Calculated properties

* Y2IrO5 (Pnma): r2SCAN (remark: the magnetic order is undecided) largest atomic moment 0.06 μB, magnetisation 0.02 T, size of the spin polarisation at Fermi level 9 %, lead of parallel spins over the best other order -39 meV per magnetic atom
* ScCoBi7 (P3m1): r2SCAN+rVV10 density 9.54 g/cm³, energy above competing phases 90 meV/atom, cohesive energy 3.11 eV/atom, states at Fermi level 0.29 per eV per atom
* monoclinic cobalt monogermanide, no spin: r2SCAN density 8.43 g/cm³, cohesive energy 4.35 eV/atom, states at Fermi level 0.482 per eV per atom [experimental value: CoGe (Ni3Sn4 type, C2/m): density = 8.24 g/cm³ (pycnometric)]
* Cu2InGaS4 (I-4): r2SCAN formation energy -0.67 eV per atom
* La5GdO8 (P3m1): r2SCAN formation energy -3.49 eV per atom
* NaCdAs (Pnma): r2SCAN volume 22.6 Å³ per atom [experimental value: volume = 22.71 Å³/atom (diffraction)]
* Th2HfZr3Se6S6 (P1): rev-vdW-DF2 volume 24.9 Å³ per atom
* Ti3NbAs5 (P-62m): r2SCAN+rVV10 calculated band gap 0.00 eV
* Lu3Co13B2 (Cmmm): r2SCAN density 9.68 g/cm³, energy above competing phases 45 meV/atom, cohesive energy 5.01 eV/atom, states at Fermi level 0.88 per eV per atom
* AgBi2GaO5 (P-1): r2SCAN+rVV10 formation energy -1.35 eV per atom
* Co4Ge (I4/m): r2SCAN density 8.99 g/cm³, energy above competing phases 81 meV/atom, cohesive energy 4.52 eV/atom, states at Fermi level 0.77 per eV per atom
* Ca2NiAg (Cmcm): r2SCAN volume 24.4 Å³ per atom
* KClO3 (potassium chlorate) (I-43m): r2SCAN volume 17.0 Å³ per atom [experimental value: KClO3 (P21/m): volume = 17.05 Å³/atom (diffraction)]
* GaRuO3 (P21/c): r2SCAN density 7.29 g/cm³, energy above competing phases 94 meV/atom, cohesive energy 5.02 eV/atom
* BaSrZr2O6 (Cmmm), (001) surface: r2SCAN surface energy 1.16 J/m²
* Cu2Hg2O5 (P-1): r2SCAN+rVV10 calculated least direct gap 0.53 eV